Calculated properties

Crystal	Space group	System	Method	Remark	Maximum zone-center phonon frequency (no LO-TO splitting) [cm-1]	expt.
PtTa5	Cmmm	-	r2SCAN	without LO-TO splitting	186	-
Mo5Lu	P4/mmm	-	HSE06	without LO-TO splitting	278	-
strontium titanate	R3c	-	PBEsol	without LO-TO splitting	823	SrTiO3 (cubic perovskite, Pm-3m): highest zone-centre phonon 546 cm⁻¹ (earlier experimental reports)
ZnCdMgS3	Cm	-	PBEsol	without LO-TO splitting	349	-
CuCo2Nb	Fm-3m	using the NbCo2Al cell parameters	HSE03	doubtful; without LO-TO splitting	250	-
FeB-type manganese monoboride	-	(100) in-plane biaxial strain of +2%, no out-of-plane cell relaxation	PET-OMat-S (machine-learned potential)	without LO-TO splitting	709	-
BaClBr	R-3m	-	r2SCAN	without LO-TO splitting	157	-
In4As2PSb	I-4	+2% biaxial strain in the (001) plane, other dimensions held	PET-MAD-S 1.6 (machine-learned potential)	without LO-TO splitting	275	-
Pt5ScP	P4/mmm	-	HSE06	without LO-TO splitting	353	-
BiGaO3	Cm	at 12 GPa	r2SCAN	without LO-TO splitting	704	-
nitrogen	P6_3/mmc	uniaxial strain ε = +3% along [11-20]	rev-vdW-DF2	without LO-TO splitting	2367	unstrained N2 (Pa-3): highest zone-centre phonon 2328 cm⁻¹ (Raman)
Pb3MgSeTe3	R3m	-	PBEsol	without LO-TO splitting	274	-
PtNbS3Se	P3m1	-	HSE06+D3(BJ)	without LO-TO splitting	411	-
Al2In5As4P3	R3m	+2.25% [1-100]/[0001] shear strain	PET-MAD-S 1.6 (machine-learned potential)	without LO-TO splitting	429	-
K2ZrTaO6	Fm-3m	-	PBEsol	without LO-TO splitting	854	-
Pb4CdS2Se3	Imm2	-	PBEsol	without LO-TO splitting	231	-
SrCa2O3	P-3m1	-	PBEsol	without LO-TO splitting	492	-
InCuSr2O3Se	P4/nmm	using the Sr2CuInO3S cell parameters	r2SCAN	without LO-TO splitting	663	-
SiSnO4	P2_1/c	-	r2SCAN	without LO-TO splitting	850	-
Rb4SSe	P4/mmm	(001) biaxial strain, ε = +1%	r2SCAN	without LO-TO splitting	154	-
Cd2Cs2SSe2	C2/m	(100) biaxial strain, ε = -1%	SevenNet-0+D3(BJ) (machine-learned potential)	without LO-TO splitting	288	-
Sr2Ca4TeSe5	C2	+3.38% shear strain between [100] and [010]	SevenNet-l3i5+D3(BJ) (machine-learned potential)	without LO-TO splitting	226	-
CdCu2SiS2Se2	Fmm2	pressure: 1 GPa	HSE06	without LO-TO splitting	487	-
Al2Ga4N3As3	P-4m2	-	PBEsol	without LO-TO splitting	534	-